Computed values

- 15R-SiC [R3m, No. 160], -0.5% biaxial strain parallel to (0001): r2SCAN meta-GGA volume 10.2 Å³ per atom; vs experimental value: unstrained SiC (P3m1): volume = 10.33 Å³/atom (diffraction)
- Cd₅Ga₃ [Pmmm, No. 47]: DFT (PBEsol) density 7.986 g/cm³, mean distance to the nearest neighbour 2.981 Å, lattice constant a 3.178 Å, lattice constant b 4.178 Å, lattice constant c 12.08 Å, mean distance from the Cd site to its 12 nearest neighbours 3.057 Å
- BaPbTi₂O₆ [Amm2, No. 38]: DFT (PBEsol) formation energy -2.80 eV per atom
- Cs2MgH2F2 [I4/mmm], +3% uniaxial strain along [001]: DFT (PBEsol) energy relative to the unstrained cell 0.993 meV/atom, uniaxial stress, positive in tension 0.723 GPa
- ordered Hf₀.₅Zr₀.₅O₂ [P-4m2, No. 115]: HSE06 hybrid DFT computed band gap 5.89 eV
- Sn₂GeTe₃ [P-3m1, No. 164], +0.8% biaxial strain parallel to (10-10): DFT (PBEsol) volume 29.3 Å³ per atom
- AlIn₂N₃ [Cmcm, No. 63]: DFT-LDA computed band gap 0.57 eV
- Pb₃Mn₂Ge₄O₁₄ [P321, No. 150]: PBE+U computed gap between filled and empty bands at the mesh's k-points, which can be wider than the band gap (0 if under 0.1 eV) 0.78 eV